Calculated properties

Within PET-OMAD-S (machine-learned potential), GeSn2N4 [Pm] is found to have a volume of 14.7 Å³/atom.
In2Al3As5 [C2] was studied in r2SCAN (remark: doubtful: it includes the strain energy of another functional's geometry), where its formation energy equals -0.53 eV/atom.
chalcopyrite lithium indium telluride [I-42d] ((001) plane strained biaxially by +4.5%, remaining dimensions unchanged) was studied in PBE, where its energy relative to the unstrained cell equals 18.12 meV/atom and its mean in-plane stress, positive in tension equals 1.832 GPa.
Within PBE+U, Fe6SiO8 [P6_3mc] is found to have a magnetic moment of 0.00 μB/atom.
Within PET-MAD-S 1.6 (machine-learned potential), CuAlGeSe4 [I-4] (+1% biaxial strain in the (100) plane) is found to have an energy relative to the unstrained cell of 0.966 meV/atom and a mean in-plane stress, positive in tension of 0.651 GPa.
Within r2SCAN, LaYAl2O6 [I-42m] (ε_[001] = -4.5%, uniaxial) is found to have an electron effective mass of 0.63 m_e.
CdHgZn3S5 [R3m] (under biaxial strain of -1.5% in the (11-20) plane) was studied in Stillinger-Weber (force field), where its energy relative to the unstrained cell equals 4.420 meV/atom and its mean in-plane stress, positive in tension equals -2.222 GPa.
Pb2SSe [R-3m] (under uniaxial strain of -1.5% in the [1-100] direction, other dimensions fixed) was studied in PET-MAD-S 1.6 (machine-learned potential), where its energy relative to the unstrained cell equals 1.730 meV/atom and its uniaxial stress, positive in tension equals -1.329 GPa.
Within PET-OMat-S (machine-learned potential), NaCrSe2 [R-3m] is found to have a lowest optical phonon at the zone centre (negative if imaginary) of 117.2 cm⁻¹.
Within MACE-MPA-0 (machine-learned potential), Fe4CoPtNi4 [Pm] is found to have a lowest optical phonon at the zone centre (negative if imaginary) of 62.39 cm⁻¹.
Within rVV10, Hf3ZrS8 [P-3m1] (remark: without LO-TO splitting) is found to have a highest zone-center phonon of 335 cm-1.
FeTaS4 [P-6m2] (under biaxial strain of -1.5% in the (0001) plane) was studied in PBE+D3(BJ) (remark: doubtful), where its magnetic moment equals 0.24 μB/atom.
Within LDA, Sn2CdZnO4 [P4/mmm] is found to have a lowest optical phonon at the zone centre (negative if imaginary) of -258.8 cm⁻¹.
Li2TaNbO6 [R3] (under biaxial strain of +1.5% in the (0001) plane) was studied in HSE06@PBE, where its calculated smallest direct gap equals 6.017 eV.
Within r2SCAN, RuCuAl2 [Cmme] (ε_[100] = -2.4%, uniaxial) is found to have a longest distance from Cu to its first shell of neighbours of 2.886 Å and a mean transverse strain of 0.522 %.
SiGeN2O [P2_1] (under biaxial strain of +1% in the (100) plane) was studied in PBE (remark: doubtful), where its hole mass (harmonic mean over directions) equals 5.812 m_e.
Ni2Si2O7 [C2/m] was studied in PBE+U, where its formation energy equals -2.09 eV/atom.
Zr2TiSiO8 [Cmmm] was studied in rigid-ion Morse (force field), where its lowest optical phonon at the zone centre (negative if imaginary) equals -60.29 cm⁻¹.
Within SevenNet-0 (machine-learned potential), Pd3Ni5 [Pm] (under biaxial strain of -1.2% in the (001) plane) is found to have a volume of 12.8 Å³/atom.
Within WC, CdZnTe2 [R-3m] (remark: doubtful: it includes the strain energy of another functional's geometry) is found to have a formation energy of -0.19 eV/atom.
Experiment gives unstrained NaRhO2 (R-3m) a band gap of 1.8 eV (298 K, UV-vis diffuse reflectance). O3-NaRhO2 [R-3m] (-1.5% biaxial strain in the (0001) plane) was studied in HSE06@PBE, where its calculated band gap equals 3.10 eV.
Within SevenNet-l3i5 (machine-learned potential), MgZnSn2O6 [R3] is found to have an elastic constant C44 of 41.72 GPa, a Poisson's ratio (Hill average) of 0.324, a longitudinal speed of sound in a polycrystal of 6.037 km/s, a transverse speed of sound in a polycrystal of 3.083 km/s and an elastic Debye temperature of 451.3 K.
PtPdAu2 [P2/m] was studied in SevenNet-0 (machine-learned potential), where its volume equals 16.8 Å³/atom.
Within PBEsol, LuSi2NbO8 [I-4m2] (under biaxial strain of -3% in the (001) plane) is found to have a mean in-plane stress, positive in tension of -13.66 GPa.